{"compound": "CeY2Nb3O12", "space_group": "C2/c", "method": "r2SCANh", "computed band gap [eV]": 2.0}
{"compound": "CaMn2P2", "space_group": "P-3m1", "system": "(20-21)-oriented surface", "method": "DFT-r2SCAN", "E_surf [J/m²]": 1.0}
{"compound": "RaRu(SO4)2", "space_group": "P-3", "method": "DFT-HSE06", "average volume per atom [A^3/atom]": 14}
{"compound": "CoGa5O9", "space_group": "C2/m", "method": "DFT-HSE06", "computed band gap [eV]": 4.1}
{"compound": "NaCa4B3N6", "space_group": "Im-3m", "method": "r2SCAN+rVV10", "mass density [g/cm^3]": 2.67, "ΔE vs. competing phases [meV atom⁻¹]": -23, "cohesive energy [eV per atom]": 5.44}
{"compound": "Ti6InGa", "space_group": "P-6m2", "method": "DFT-r2SCAN", "net magnetic moment μ [μ_B/atom]": 0.0}
{"compound": "GdHf16V(CN2)9N18", "space_group": "Cm", "method": "DFT-r2SCAN", "bulk modulus B_0 [GPa]": 172}
{"compound": "CsBiO2", "space_group": "C2/c", "method": "r2SCAN+rVV10", "mass density [g/cm^3]": 6.63, "ΔE vs. competing phases [meV atom⁻¹]": -12, "cohesive energy [eV per atom]": 3.76}
{"compound": "Cs3VMo2(SO4)6", "space_group": "P-3", "method": "PBE0", "E_f [eV per atom]": -1.8}
{"compound": "KB3SeO7", "space_group": "P21/c", "method": "DFT-HSE06", "E_f [eV per atom]": -2.1}
{"compound": "Sc4C3", "space_group": "I-43d", "method": "G₀W₀@r2SCAN", "computed G₀W₀ gap [eV]": 0.99}
{"compound": "Pd9Ge2Si2Te4", "space_group": "Cm", "system": "(0 0 1)-oriented surface", "method": "DFT-r2SCAN", "E_surf [J/m²]": 0.1}
{"compound": "ScTiN", "space_group": "F-43m", "method": "DFT-r2SCAN", "average volume per atom [A^3/atom]": 14}
{"compound": "TaFeIr2Al2", "space_group": "P-3m1", "method": "DFT-r2SCAN", "average volume per atom [A^3/atom]": 14}
{"compound": "NaAgBeGeO4", "space_group": "Pc", "system": "Zn dopant on a Be site", "method": "r2SCAN, against HSE06's band edges", "donor CTL below the CB minimum [eV]": 2.43, "depth of the deepest CTL from the closest band edge [eV]": 0.73}
{"compound": "Ta2NbN3", "space_group": "P-62m", "method": "DFT-r2SCAN", "bulk modulus B_0 [GPa]": 351}
{"compound": "La2MnNbO6", "space_group": "P21/c", "system": "(10-1) surface", "method": "DFT-r2SCAN", "E_surf [J/m²]": 1.0}
{"compound": "CaWO4", "space_group": "I41/a", "method": "DFT-HSE06", "computed smallest direct gap [eV]": 5.68, "computed E_g (with SOC) [eV]": 5.65}
{"compound": "Sc3AsSe", "space_group": "P4/nmm", "method": "DFT-PBEsol", "E_f [eV per atom]": -1.3}
{"compound": "PbSb2O6-type calcium metaantimonate", "space_group": "P-31m", "method": "DFT-r2SCAN", "average volume per atom [A^3/atom]": 13, "expt.": "volume = 13.27 Å³/atom (294 K, diffraction)"}
{"compound": "Ti3Ga2B4", "space_group": "P-6m2", "system": "(0001)-oriented surface", "method": "DFT-PBEsol", "E_surf [J/m²]": 0.9}
{"compound": "Sr3Au4Al4", "space_group": "I-43m", "method": "DFT-r2SCAN", "bulk modulus B_0 [GPa]": 69}
{"compound": "NiGa2", "space_group": "Fm-3m", "system": "(2 1 0)-oriented surface, no spin", "method": "DFT-r2SCAN", "work function Φ [eV]": 4.2}
{"compound": "HfZr2Ni2", "space_group": "P4/mbm", "system": "(2 1 0)-oriented surface, no spin", "method": "DFT-r2SCAN", "E_surf [J/m²]": 2.0}